First-principles data

Compound  Space group  Case  expt.  Functional  Remark  Result
magnesium titanate  -  (0001)-oriented film, ~9 Å thick, outermost Ti replaced by Si  -  hybrid DFT (HSE06)  -  calculated E_gap 5.07 eV
InAlO3  R3c  Ge at the Al position (Ge_Al), substitution level 1/8  -  DFT (PBE)  -  calculated width of the largest electronic gap close to EF 2.006 eV; calculated energy gap between occupied and unoccupied states 0.000 eV
Mg2CdZnO4  P3m1  -  -  hybrid DFT (HSE06)  -  calculated E_gap 2.44 eV
Ta3MoCo2  Fmm2  -  -  DFT (PBEsol)  -  a 4.873 Å; cell parameter along the b axis 8.594 Å; unit-cell parameter c 8.449 Å; crystal density 14.20 g/cm³; avg. NN distance rNN 2.526 Å; separation of the closest pair of atoms 2.437 Å
germania  P1  -  -  DFT (PBEsol)  doubtful  avg. NN distance rNN 1.750 Å; average bond length from Ge to its 4 closest atoms 1.755 Å
MnFeNiPt5  Immm  -  -  PET-OMat-S (machine-learned potential)  -  polycrystalline shear wave velocity 2.340 km/s; Debye temperature from elastic constants 318.5 K
ordered Mg0.5Zn0.5O  R-3m  neutral Zn vacancy (V_Zn), 28-atom supercell  -  PBEsol+D3(BJ)  -  total spin magnetic moment of the cell 1.947 Bohr magnetons; largest on-site spin moment 0.168 Bohr magnetons
Si6GeC5  Cm  -  -  DFT (PBEsol)  -  V/N 12.2 Å3/atom
Cs2PdHgI6  I4/mmm  -  -  r²SCAN+SOC  doubtful: it includes the strain energy of another functional's geometry  formation enthalpy -1.07 eV atom⁻¹
InAlAsBi  Pm  neutral In-on-Al antisite (site 1 of 2), 32-atom cell  -  DFT (LDA)  -  calculated energy gap between occupied and unoccupied states 0.017 eV
NbWS4  Cm  two-dimensional crystal, 1 ML  -  PET-MAD-S 1.6 (machine-learned potential)  doubtful: it includes the strain energy of another functional's geometry  formation enthalpy -1.07 eV atom⁻¹
Ge3Si3N8  R3  neutral Si vacancy, 28-atom cell  -  DFT (PBEsol)  -  calculated width of the largest electronic gap close to EF 2.093 eV; calculated energy gap between occupied and unoccupied states 0.000 eV
GeSi2N4  P2_1/m  (010) face, 5.9 Å thick layer  -  DFT (PBE)  -  calculated lowest direct band-gap energy E_dir 1.695 eV
In2GaAlAs3P  Cm  (010) face, 8.2 Å thick layer  -  PET-MAD-S 1.6 (machine-learned potential)  -  surface energy per unit area 0.67 J/m^2
PdCo2Si6  P-3m1  (10-11) face, 6.2 Å thick layer  -  DFT (PBE)  -  vacuum work function 5.00 eV
Ag2InGaSe4  I-4  (100) surface, 9.0 Å film  bulk AgGa0.5In0.5Se2 (alloy, I-42d): band gap 1.4 eV (optical transmission edge)  HSE06@PBE  -  calculated E_gap 1.48 eV